How well do first-principles methods describe C6H6I2N2O (P-1)?

Volume
- calculated, r²SCAN+rVV10: 12.96 Å³/atom
- calculated, r²SCAN+D3(BJ)-ATM: 13.3 Å³/atom
- calculated, rVV10: 13.12 Å³/atom
- calculated, r²SCAN+D3(BJ): 13.16 Å³/atom
- calculated, HSE06+D3: 13.74 Å³/atom
- experiment: 13.46 Å³/atom (293 K, diffraction)